Calculated properties

At the HSE06@PBE level, a sheet of BAs [P-6m2] (3 layers thick) shows a conduction band minimum below the vacuum level of 4.04 eV. At the r2SCAN level, a Bi dopant on a Sb site in geversite (PtSb₂) (doped with 12.5% bismuth) shows an a-axis length of 6.536 angstrom, a mean dopant-site bond length (CN = 4) of 2.796 angstrom and a ΔV_atom/V_atom of 1.575 %. According to PBEsol, the LiAg₃Pd₂H₄(010) surface [Amm2] (slab thickness = 6.9 Å) has a surface energy γ of 0.83 J m-2. At the r2SCAN level, a sheet of WMoSe4 [Pmma] (3 layers) shows a harmonic average of the effective mass of holes over crystal directions of 0.895 m0. Experiment gives KTa0.5Nb0.5O3 (alloy) a band gap of 3.6 eV. According to PBE, K₂TaNbO₆ [Fm-3m] has a calculated bandgap energy of 1.78 eV. At the LDA level, a neutral Li interstitial defect in PbSnSe₂ [R-3m] (28-atom supercell) shows a calculated ε(lowest unoccupied) − ε(highest occupied) of 0.000 eV. At the PBE level, the MgZnF₄(100) surface [Cmmm] (slab thickness = 10.1 Å) shows a mean NN distance of 2.000 angstrom, a film thickness measured between the outermost atomic centers of 9.239 angstrom and a minimum nearest-neighbour distance of 1.919 angstrom. According to PET-OMat-S (machine-learned potential), MgMn₆Sn₃Ge₃ [P-6m2] has a bulk modulus B_0 of 94 GPa. According to PBE, the TiAl(11-20) surface [P-6m2] (slab thickness = 4.3 Å) has a WF of 3.86 eV. According to PBE+D3(BJ), InGaSSe [R3m] has an E_f of -0.58 eV per atom. At the PBEsol level, the (101) surface of Cu2TlSe2 [I4/mmm] (7.3 Å film) shows a surface energy γ of 0.38 J m-2. According to PBEsol, the wurtzite AlSb(11-20) surface [P6₃mc] (slab thickness = 4.4 Å) (remark: doubtful: it includes the strain energy of another functional's geometry) has a surface energy γ of 0.53 J m-2. At the PBEsol level, a neutral Al vacancy defect (site 1 of 5) in GaAl₅N₆ [P3m1] (48-atom cell, chemical potentials of the pure elements) shows an E_form of 9.27 eV. At the PET-OMat-S (machine-learned potential) level, a neutral Si-on-Pt antisite (next to 2 Ge and 4 Si) in Pt₂GeSi [Pmma] (32-atom cell, chemical potentials of the pure elements) shows an E_form of 2.79 eV. According to HSE06@PBE, the (100) surface of CsCNS [Pnma] (4.1 Å film) has a calculated lowest direct bandgap of 5.180 eV. At the PBE level, the HfSnO₄(010) surface [Cmmm] (slab thickness = 13.8 Å) shows a mean NN distance of 2.036 angstrom, a film thickness measured between the outermost atomic centers of 13.29 angstrom and a minimum nearest-neighbour distance of 1.974 angstrom. According to LDA, the (11-20) surface of SrGaAl [P-6m2] (10.9 Å film) has a WF of 3.40 eV. At the PBE level, HfZrVN₃ [P3m1] (remark: doubtful; without LO-TO splitting) shows a maximum zone-center phonon frequency (no LO-TO splitting) of 549 cm^-1. According to PBE, the FeB-type YNi(010) surface [Pnma] (slab thickness = 6.1 Å) (remark: doubtful: it includes the strain energy of another functional's geometry) has a surface energy γ of 1.27 J m-2. According to r2SCAN, a (110) film of BN (about 8 Å thick, with Al for the outermost B) has an ionization potential (IP) of 2.82 eV. At the PBEsol level, the CdHgSeTe(11-20) surface [R3m] (slab thickness = 4.5 Å) shows a conduction band minimum below the vacuum level of 3.73 eV. At the PET-OMAD-S (machine-learned potential) level, Cu₂ScInW₄O₁₆ [C2] shows a G_VRH of 49.62 GPa, a polycrystalline Young's modulus (Hill) of 132.5 GPa, a maximum zone-centre vibrational frequency of the computational cell of 840.4 cm^-1, a formation energy referenced to the C2/c phases of CuInW₂O₈ and CuScW₂O₈ of 0.723 meV atom⁻¹, a Poisson's ratio (Hill) of 0.335 and a speed of sound (longitudinal, polycrystalline) of 5.073 km/s. When Al (Fm-3m) is measured, the volume is 16.41 Å³/atom (diffraction). According to CHGNet 0.3.0 (machine-learned potential), hcp Al [P63/mmc] has a mean atomic volume of 16.6 Å³/atom. According to LDA, InGa3N4 [Cm] has a harmonic average of the effective mass of holes over crystal directions of 0.345 m0.